DFT results

tetragonal HfZrSi2O8 [I-4]
functional: DFT-PBEsol
volume: 10 Å³/atom

rhombohedral KMg4Sb3 [R-3m], +3% equibiaxial strain in (0001)
functional: DFT-PBEsol
volume: 31 Å³/atom

rhombohedral NaSbSe2 [R-3m], -1.5% equibiaxial strain in (11-20)
functional: DFT (r2SCAN)
volume: 25 Å³/atom

B2 NiMn [Pm-3m], +4.5% uniaxial strain along [111]
functional: MEAM (force field)
volume: 12 Å³/atom
lab value: unstrained NiMn (Pm-3m): volume 13.23 Å³/atom (diffraction)

Ti2SSe3 [P-3m1]
functional: DFT (LDA)
volume: 19 Å³/atom

monoclinic Ga3Al2N4P [Cm], +2% equibiaxial strain in (010)
functional: HISS
volume: 13 Å³/atom

trigonal Cs6OTe2 [P-3m1]
functional: PBEsol+D4
volume: 40 Å³/atom

GaAl2P3 [C2221]
functional: DFT (r2SCAN)
volume: 20 Å³/atom

orthorhombic NbNi2 [Cmcm], +0.8% equibiaxial strain in (001)
functional: hybrid DFT (HSE06)
volume: 13 Å³/atom

tetragonal Mg3Pt2In [P4/mmm]
functional: DFT (r2SCAN)
volume: 18 Å³/atom

rhombohedral Li3CuCl4 [R3m]
functional: DFT (r2SCAN)
volume: 20 Å³/atom

monoclinic GeSnSe2 [C2/m]
functional: PET-OMAD-S (machine-learned potential)
volume: 24 Å³/atom

rhombohedral Ir4Bi4TeSe3 [R3]
functional: PET-OMAD-S (machine-learned potential)
volume: 21 Å³/atom

tetragonal Mg2SnSiN4 [I-42m], under uniaxial strain of -1.5% in the [100] direction
functional: DFT (r2SCAN)
volume: 12 Å³/atom

Y3SiC [Pm-3m]
functional: hybrid DFT (HSE06)
volume: 22 Å³/atom

KAgRbIrH6 [F-43m]
functional: DFT (r2SCAN)
volume: 14 Å³/atom

Sn2Pb2SSe3 [R3m]
functional: HSEsol
volume: 27 Å³/atom

B20 NiSi [P213], -3% equibiaxial strain in (001)
functional: SCAN+rVV10
volume: 11 Å³/atom
lab value: unstrained NiSi (Pnma): volume 12.10 Å³/atom (diffraction)

tetragonal HfNi6Sb [P4/mmm]
functional: PET-OMat-S (machine-learned potential)
volume: 13 Å³/atom

tetragonal Ga4N2PAs [I-42m]
functional: HISS
volume: 16 Å³/atom

monoclinic CsSnH [P21/m]
functional: vdW-DF-C09
volume: 32 Å³/atom

tetragonal Ba4H4At3Cl [I4mm]
functional: DFT (r2SCAN)
volume: 30 Å³/atom

rhombohedral Na3AuSe2 [R-3c]
functional: WC
volume: 26 Å³/atom

trigonal Mo4W5 [P-3m1]
functional: r²SCAN+SOC
volume: 16 Å³/atom

tetragonal MgCd2Be2Te5 [I-4m2]
functional: vdW-DF3-opt2
volume: 29 Å³/atom

Föppl-structure LiO
functional: PET-OMat-S (machine-learned potential)
volume: 8 Å³/atom
lab value: volume 8.47 Å³/atom (diffraction)

cubic perovskite SrFeO3 [Pm-3m], +4.5% uniaxial strain along [001]
functional: DFT-PBEsol
volume: 11 Å³/atom

SrMgZn [P4/nmm]
functional: DFT (LDA)
volume: 25 Å³/atom

NaAg4Cl5 [I4/mmm], +1.5% uniaxial strain along [001]
functional: PET-MAD-S 1.6+D3(BJ) (machine-learned potential)
volume: 21 Å³/atom

ZrAu5P [P4/mmm]
functional: r²SCAN+SOC
volume: 19 Å³/atom

tetragonal GeSi2 [I41/amd], under uniaxial strain of -1% in the [100] direction
functional: DFT (r2SCAN)
volume: 21 Å³/atom

Ga2Al3P3As2 [R3m], +1% biaxial strain in the (0001) plane
functional: r²SCAN+rVV10
volume: 22 Å³/atom